DFT results

Experiment gives ScVO4 (I41/a) a highest zone-centre phonon of 826.1 cm⁻¹ (powder, Raman).
Task: estimate the harmonic phonons in HSE06 (as a correction to r2SCAN's) result for scheelite-type ScVO4 in I41/a (element: O).
Answer: lowest zone-center optical phonon frequency (HSE06, imaginary shown as negative) 183 cm^-1, highest Γ-point phonon frequency without LO-TO splitting (HSE06) 868 cm^-1, lowest phonon frequency at cell-doubling wavevectors (HSE06, negative if imaginary) 86 cm^-1, HSE06 most negative phonon frequency (0 if no imaginary modes) 0 cm^-1, highest phonon wavenumber from the HSE06 hybrid functional 938 cm^-1 and HSE06 mean phonon frequency ⟨ω⟩ 407 cm^-1

Task: estimate the harmonic phonons in HSE06 (as a correction to r2SCAN's) result for Ba2Bi2O5 in P21/c.
Answer: lowest zone-center optical phonon frequency (HSE06, imaginary shown as negative) 41 cm^-1, highest Γ-point phonon frequency without LO-TO splitting (HSE06) 606 cm^-1, lowest phonon frequency at cell-doubling wavevectors (HSE06, negative if imaginary) 25 cm^-1, HSE06 most negative phonon frequency (0 if no imaginary modes) 0 cm^-1, highest phonon wavenumber from the HSE06 hybrid functional 630 cm^-1 and HSE06 mean phonon frequency ⟨ω⟩ 227 cm^-1

Q: What does harmonic phonons in HSE06 (as a correction to r2SCAN's) give for Li2TiO3 in C2/m (element: Li)?
A: The lowest zone-center optical phonon frequency (HSE06, imaginary shown as negative) is 74 cm^-1, the highest Γ-point phonon frequency without LO-TO splitting (HSE06) is 692 cm^-1, the lowest phonon frequency at cell-doubling wavevectors (HSE06, negative if imaginary) is 79 cm^-1, the HSE06 most negative phonon frequency (0 if no imaginary modes) is 0 cm^-1, the highest phonon wavenumber from the HSE06 hybrid functional is 777 cm^-1 and the HSE06 mean phonon frequency ⟨ω⟩ is 387 cm^-1.

Q: What does harmonic phonons in HSE06 (as a correction to r2SCAN's) give for CdSnAsP in Cc (element: Sn)?
A: The lowest zone-center optical phonon frequency (HSE06, imaginary shown as negative) is 54 cm^-1, the highest Γ-point phonon frequency without LO-TO splitting (HSE06) is 339 cm^-1, the lowest phonon frequency at cell-doubling wavevectors (HSE06, negative if imaginary) is 44 cm^-1, the HSE06 most negative phonon frequency (0 if no imaginary modes) is 0 cm^-1, the highest phonon wavenumber from the HSE06 hybrid functional is 351 cm^-1 and the HSE06 mean phonon frequency ⟨ω⟩ is 173 cm^-1.

Q: What does harmonic phonons in HSE06 (as a correction to r2SCAN's) give for byströmite (MgSb₂O₆) (element: O)?
A: The lowest zone-center optical phonon frequency (HSE06, imaginary shown as negative) is 114 cm^-1, the highest Γ-point phonon frequency without LO-TO splitting (HSE06) is 817 cm^-1, the lowest phonon frequency at cell-doubling wavevectors (HSE06, negative if imaginary) is 72 cm^-1, the HSE06 most negative phonon frequency (0 if no imaginary modes) is 0 cm^-1, the highest phonon wavenumber from the HSE06 hybrid functional is 818 cm^-1 and the HSE06 mean phonon frequency ⟨ω⟩ is 421 cm^-1.

Q: What does harmonic phonons in HSE06 (as a correction to r2SCAN's) give for Mg₂TeO₅ in Cmcm, #63 (element: O)?
A: The lowest zone-center optical phonon frequency (HSE06, imaginary shown as negative) is 96 cm^-1, the highest Γ-point phonon frequency without LO-TO splitting (HSE06) is 866 cm^-1, the lowest phonon frequency at cell-doubling wavevectors (HSE06, negative if imaginary) is 59 cm^-1, the HSE06 most negative phonon frequency (0 if no imaginary modes) is 0 cm^-1, the highest phonon wavenumber from the HSE06 hybrid functional is 875 cm^-1 and the HSE06 mean phonon frequency ⟨ω⟩ is 407 cm^-1.